Formula  Space group  System  Theory  Remark  Result  observed
K2PdBr4  P4/mmm  +3% uniaxial strain along [001]  GGA-PBEsol  without LO-TO splitting  top optical phonon 259 cm-1  unstrained K2PdBr4 (P4/mmm): highest zone-centre phonon 254 cm⁻¹ (powder, far-infrared spectrum)
InAlPAs  P3m1  ε_biax = +1.5% in the (0001) plane  PBE+D3(BJ)  -  energy relative to the unstrained cell 4.938 meV/atom; mean in-plane stress, positive in tension 2.119 GPa  -
KLiS  P4/nmm  -  GGA-PBEsol  -  shear modulus (Hill average) 19.12 GPa; Young's modulus (Hill average) 47.45 GPa; elastic constant C11 61.88 GPa; elastic constant C12 12.31 GPa; elastic constant C13 20.37 GPa; elastic constant C33 45.75 GPa  -
Cu3LaAl2O6  C2/m  -  SevenNet-l3i5 (machine-learned potential)  -  volume 12.4 Å³/atom  -